When Cu<sub>4</sub>ICl<sub>3</sub> [P-43m] is calculated with optB88-vdW, the volume is 21.6 Å³ per atom.

We ran DFT-PBEsol on Mn<sub>5</sub>FeSn<sub>2</sub> [Amm2] (under uniaxial strain of -1% in the [010] direction) and found that its longest distance from Sn to its first shell of neighbours is 2.713 Å and its mean transverse strain is 0.283 %.

When Ti<sub>3</sub>TaSi<sub>3</sub>Ge [Pm] is calculated with DFT-PBE, the density of states within about 0.2 eV of the Fermi level is 0.557 states/eV per atom.

We ran DFT-PBEsol on BaCaHf2O6 [P4/mmm] and found that its density is 7.552 g/cm³, its mean distance to the nearest neighbour is 2.209 Å, its lattice constant a is 4.108 Å, its lattice constant c is 8.213 Å and its mean distance from the Hf site to its 6 nearest neighbours is 2.054 Å.

When Al<sub>2</sub>NP [P3m1] (-1% biaxial strain parallel to (0001)) is calculated with DFT-r2SCAN, the lattice constant a is 3.428 Å, the lattice constant c is 5.781 Å, the density is 2.792 g/cm³, the mean distance to the nearest neighbour is 2.016 Å, the shortest distance from N to its first shell of neighbours is 1.894 Å and the longest distance from N to its first shell of neighbours is 2.041 Å.

When AlGaPAs [C2] is calculated with DFT-PBEsol, the volume is 21.5 Å³ per atom.

When CuSbPBr [P3m1] (constrained to the CuSbPI lattice) is calculated with PBE+D3(BJ), the mean distance to the nearest neighbour is 2.632 Å and the mean distance from the Br site to its 3 nearest neighbours is 2.640 Å.

We ran MACE-MPA-0 (machine-learned potential) on MgZnO2 [P-4m2] and found that its elastic constant C44 is 70.29 GPa, its Poisson's ratio (Hill average) is 0.337, its longitudinal speed of sound in a polycrystal is 6.576 km/s, its transverse speed of sound in a polycrystal is 3.257 km/s and its elastic Debye temperature is 472.1 K.

We ran PET-OMAD-S (machine-learned potential) on MgZnSSe [R3m] and found that its volume is 22.5 Å³ per atom.

When Os4CdB4Pb [Cmmm] is calculated with DFT-PBE, the volume is 13.0 Å³ per atom.

We ran SevenNet-l3i5 (machine-learned potential) on MoSeS [P-6m2] (remark: doubtful: it includes the strain energy of another functional's geometry) and found that its formation energy is -0.75 eV per atom.

When CsGaRe<sub>2</sub>O<sub>6</sub> [P4/mmm] (-2% biaxial strain parallel to (001)) is calculated with DFT-PBEsol, the volume is 12.9 Å³ per atom.

We ran rVV10 on CrPtS<sub>4</sub> [P2/m] (+1% biaxial strain parallel to (100)) and found that its lattice constant a is 5.050 Å, its lattice constant b is 3.585 Å, its lattice constant c is 6.146 Å, its density is 5.601 g/cm³, its mean distance to the nearest neighbour is 2.408 Å and its shortest distance from Cr to its first shell of neighbours is 2.400 Å.

When KSnAs [P6<sub>3</sub>/mmc] (constrained to the KZnAs lattice) is calculated with DFT-PBEsol, the mean distance to the nearest neighbour is 2.787 Å and the mean distance from the Sn site to its 3 nearest neighbours is 2.423 Å.

We ran AM05+U on Li<sub>2</sub>ZrMoO<sub>6</sub> [R3] (shear strain of +4.5% between the [11-20] and [0001] directions) and found that its calculated smallest direct gap is 2.915 eV.

We ran DFT-PBE on tetragonal Ruddlesden-Popper Sr<sub>3</sub>Hf<sub>2</sub>O<sub>7</sub> and found that its calculated smallest direct gap is 3.840 eV.

When Sr<sub>2</sub>HfPbO<sub>6</sub> [Fm-3m] is calculated with DFT-PBEsol, the density is 7.594 g/cm³, the mean distance to the nearest neighbour is 2.224 Å, the lattice constant a is 8.314 Å and the mean distance from the Pb site to its 6 nearest neighbours is 2.122 Å.

We ran RPBE on RuRhCo<sub>2</sub> [Cmmm] and found that its density of states within about 0.2 eV of the Fermi level is 1.324 states/eV per atom, its mean Fermi velocity is 3.615 10⁵ m/s, its spin polarisation near the Fermi level is -3.17 % and its largest spin moment on one atom is 0.957 μB.

We ran PBE+SOC on Ru<sub>4</sub>Ge<sub>3</sub>Si [R3] (remark: doubtful: the gap is so narrow that the bands may be crossed or inverted) and found that its calculated smallest direct gap is 0.167 eV.

When Ge<sub>2</sub>N<sub>2</sub>O [Cmc2<sub>1</sub>] (-2.4% biaxial strain parallel to (100)) is calculated with DFT-PBE, the energy relative to the unstrained cell is 9.923 meV/atom and the mean in-plane stress, positive in tension is -4.240 GPa.

We ran DFT-PBE on hexagonal CoNiP and found that its formation energy is -0.50 eV per atom.

We ran DFT-PBE on cubic perovskite PbSnO3 [Pm-3m] (at 2 GPa) and found that its calculated smallest direct gap is 2.226 eV. As measured, PbSnO3 (Fd-3m) at ambient pressure has a band gap of 2.8 eV (powder, UV-vis diffuse reflectance).

When Cu2MnGaTe4 [I-4] (+0.8% biaxial strain in the (001) plane) is calculated with DFT-PBEsol, the density of states within about 0.2 eV of the Fermi level is 0.307 states/eV per atom, the spin polarisation near the Fermi level is 98.92 %, the largest spin moment on one atom is 3.781 μB, the energy relative to the unstrained cell is 0.491 meV/atom and the mean in-plane stress, positive in tension is 0.351 GPa.

When MnCo<sub>3</sub> [P4/mmm] (+1% biaxial strain parallel to (001)) is calculated with MACE-MPA-0 (machine-learned potential), the energy relative to the unstrained cell is 0.997 meV/atom and the mean in-plane stress, positive in tension is 1.431 GPa.

When Ce<sub>3</sub>ZrO<sub>8</sub> [P4/mmm] (initial space group P-4m2) is calculated with DFT-PBE (remark: doubtful: it includes the strain energy of another functional's geometry), the energy relative to the P4/mmm structure is -0.04 meV/atom.

We ran DFT-PBE on Cd4Zn2S5Te [P3m1] (at 0.5 GPa) and found that its lattice constant a is 4.153 Å, its lattice constant c is 20.35 Å, its density is 4.744 g/cm³, its mean distance to the nearest neighbour is 2.480 Å, its shortest distance from Zn to its first shell of neighbours is 2.334 Å and its longest distance from Zn to its first shell of neighbours is 2.606 Å.

When skutterudite RhSb<sub>3</sub> is calculated with DFT-PBE, the formation energy is -0.38 eV per atom. Experimentally, it has a formation enthalpy of -135.2 kJ/mol, or -0.3503 eV/atom (powder, high-temperature direct synthesis calorimetry).

When Hg2Zn3S4Se [R3m] is calculated with PET-MAD-S 1.6 (machine-learned potential), the shear modulus (Hill average) is 22.78 GPa, the Young's modulus (Hill average) is 60.97 GPa, the elastic constant C11 is 88.52 GPa, the elastic constant C12 is 46.57 GPa, the elastic constant C13 is 43.25 GPa and the elastic constant C33 is 126.8 GPa.

When Sn<sub>2</sub>Si<sub>4</sub>C<sub>5</sub>Ge [P3m1] ((0001) biaxial strain, ε<sub>∥</sub> = +2%, ε<sub>⊥</sub> = 0) is calculated with DFT-r2SCAN, the density of states within about 0.4 eV of the Fermi level is 0.154 states/eV per atom.

When SnMoS<sub>4</sub> [P-6m2] ((0001) biaxial strain, ε<sub>∥</sub> = +2%, ε<sub>⊥</sub> = 0) is calculated with DFT (LDA), the calculated band gap is 0.00 eV.

We ran DFT-PBEsol on cubic perovskite KNiF<sub>3</sub> (-0.8% biaxial strain parallel to (001)) (remark: doubtful) and found that its energy relative to the unstrained cell is 1.217 meV/atom and its mean in-plane stress, positive in tension is -1.452 GPa.

We ran DFT-PBE on YInAlSb3 [I4mm] and found that its density of states at the Fermi level is 0.473 states/eV per atom.